First-principles data

Q: What does PET-OMat-S (machine-learned potential) give for KPtS6I (P312)?
A: The volume per atom is 28 Å3/atom.

Task: estimate the MACE-MPA-0 (machine-learned potential) result for tetragonal NaZn$_2$Ge$_2$ (I4/mmm, No. 139) (P = 0.5 GPa).
Answer: volume per atom 20 Å3/atom

Q: What does DFT-PBEsol give for hexagonal Tl$_3$Br$_2$I (P$\bar{6}$m2, No. 187)?
A: The volume per atom is 37 Å3/atom.

Task: estimate the DFT-PBE result for Co8Zn2Al3 (R3c).
Answer: volume per atom 12 Å3/atom

Q: What does MACE-MPA-0+D3(BJ) (machine-learned potential) give for orthorhombic Zn$_2$NBr (Pnma, No. 62) (under biaxial strain of +1.2% in the (100) plane)?
A: The volume per atom is 18 Å3/atom.

Q: What does DFT-PBE give for L12 LuAl$_3$ (Pm$\bar{3}$m, No. 221)?
A: The volume per atom is 18 Å3/atom.

Q: What does DFT-PBEsol give for VN (P63/mmc) (-1% biaxial strain in the (0001) plane)?
A: The volume per atom is 8 Å3/atom.
In the lab, unstrained VN (Fm-3m) shows a volume of 8.77 Å³/atom (diffraction).

Q: What does MACE-MPA-0+D3(BJ) (machine-learned potential) give for Y2Si2O7 (P21/m)?
A: The volume per atom is 13 Å3/atom.
Measurements on Y2Si2O7 (P21/m) find a volume of 12.79 Å³/atom (diffraction).

Task: estimate the vdW-DF-C09 result for trigonal CdZnS$_2$ (P3m1, No. 156) (under biaxial strain of +1% in the (10$\bar{1}$0) plane).
Answer: volume per atom 23 Å3/atom

Task: estimate the DFT-PBEsol result for Hf3Mo3Sn2 (R32) (+2.4% biaxial strain in the (11-20) plane).
Answer: volume per atom 19 Å3/atom

Q: What does DFT-r2SCAN give for NaCl-type AlP?
A: The volume per atom is 16 Å3/atom.

Q: What does DFT-PBEsol give for MgCu2-type BaPd$_2$ (under biaxial strain of +2.4% in the (001) plane)?
A: The volume per atom is 21 Å3/atom.

Q: What does DFT-PBEsol give for InGa2N3 (P3m1) (+2.4% uniaxial strain along [1-100])?
A: The volume per atom is 13 Å3/atom.

Task: estimate the DFT-PBE result for tetragonal LaTaTe (P4/nmm, No. 129).
Answer: volume per atom 30 Å3/atom

Q: What does DFT-r2SCAN give for orthorhombic OsRuB$_4$ (Pmm2, No. 25) (under biaxial strain of +1% in the (001) plane)?
A: The volume per atom is 9 Å3/atom.

Task: estimate the DFT-PBEsol result for Ni3Cu3Sn2 (Amm2) (+1.5% biaxial strain in the (001) plane).
Answer: volume per atom 13 Å3/atom